DFT results

When La12OCl34 (Pm) (site: La5) is calculated with a calculation of Ce³⁺'s light (r²SCAN+U ΔSCF and a learned potential's force constants), the width per band of the emission doublet of trivalent cerium at 300 K is 138 meV.
When KGdC2O6 (C2/c) is calculated with a calculation of Ce³⁺'s light (r²SCAN+U ΔSCF and a learned potential's force constants), the width per band of the emission doublet of trivalent cerium at 300 K is 254 meV.
When Gd2LiSiB3O10 (P21) is calculated with a calculation of Ce³⁺'s light (r²SCAN+U ΔSCF and a learned potential's force constants), the width per band of the emission doublet of trivalent cerium at 300 K is 206 meV.
We ran a calculation of Ce³⁺'s light (r²SCAN+U ΔSCF and a learned potential's force constants) on Gd4Si3O12 (R3) and found that its width per band of the emission doublet of trivalent cerium at 300 K is 253 meV.
We ran a calculation of Ce³⁺'s light (PBEsol ΔSCF and a learned potential's force constants) on Gd3AlO6 (gadolinium aluminum oxide) (Cmc21) and found that its width per band of the emission doublet of trivalent cerium at 300 K is 337 meV.
When YKSiS4 (P21) is calculated with a calculation of Ce³⁺'s light (PBEsol ΔSCF and a learned potential's force constants), the width per band of the emission doublet of trivalent cerium at 300 K is 226 meV.
When Al4La4BaLi10SiO20 (Cm) (site: La1) is calculated with a calculation of Ce³⁺'s light (r²SCAN+U ΔSCF and a learned potential's force constants), the width per band of the emission doublet of trivalent cerium at 300 K is 223 meV.
We ran a calculation of Ce³⁺'s light (r²SCAN+U ΔSCF and a learned potential's force constants) on TaSrRb2O3N (Pc) and found that its width per band of the emission doublet of trivalent cerium at 300 K is 245 meV.